DFT results

When SnS (Pnma) is measured, the volume is 24.31 Å³/atom (diffraction). SnS (space group I4/m) was studied in r2SCAN, where its cell volume per atom equals 30 Å^3/atom.